Calculated properties

According to r²SCAN, Ir4Cu2B3 (Amm2) has a shear modulus of 107 GPa and a Young's modulus E of 282 GPa.

According to a hybrid's calculation of manganese's light (HSE06 ΔSCF on r2SCAN+U's structure, scaled to measurement), Mg3CdS4 (P-43m) has an emission energy E_em of Mn²⁺ of 2.201 eV.

At the r2SCAN+rVV10 level, RbPr2Te3 (P-3m1) shows a bulk modulus B of 37 GPa.

According to the study of adsorption in BEEF-vdW (on RPBE's structures), the (001) surface of Pd5Se8 (P-1) (slab: large) has a BEEF-vdW ensemble uncertainty in the O adsorption energy of 0.20 eV, a BEEF-vdW ensemble spread in ΔE_ads(CO) of 0.06 eV and a standard deviation of E_ads(O) − E_ads(CO) over the BEEF-vdW ensemble of 0.21 eV.

According to RPA, on RPBE's structures, the (001) surface of Ti2ZnGa (P4/mmm) has a RPA adsorption energy of CO of -3.28 eV.

According to the Bethe-Salpeter equation (on r2SCAN's bands), Cr2Ta2O11 (R-3m) (gap: HSE06) has a BSE binding energy of the lowest singlet exciton of 1.164 eV, an offset above S_1 of the lowest singlet exciton that is not optically dark of 153 meV and a ΔE_ST of 372.2 meV.

At the DD-RSH-CAM with spin-orbit coupling level, bismuth orthotantalate (BiTaO4) (P-1) shows a calculated bandgap of 4.47 eV. As measured, it has a band gap of 2.77 eV (powder, UV-visible diffuse reflectance).

At the HSE06's gap, shifted by Allen-Heine-Cardona theory (r2SCAN) and a learned potential's expansion (of a structure that only it relaxed) level, BaZn(BO3)F (P-6) shows a band gap at 300 K using r2SCAN phonons of 4.66 eV.

At the r2SCAN+rVV10 level, Ta8Ru (R-3) shows a bulk modulus B of 220 GPa.

At the r²SCAN level, Ta2Mn3Ru (P6_3/mmc) shows a formation energy per atom of -0.18 eV atom⁻¹.

According to a search for hops corrected in HSE06 (with a learned potential, which alone relaxed some or all structures), Fe2BP3O12 (P6_3/m) has a HSE06 3D percolation barrier for interstitial H migration of 0.54 eV.

According to r2SCAN+rVV10, MgIn2GeN4 (Pmn2_1) has a ρ_calc of 5.89 g/cm^3, an E_hull (compound itself excluded from the hull) of 12 meV atom⁻¹ and an atomization energy per atom of 4.25 eV atom⁻¹.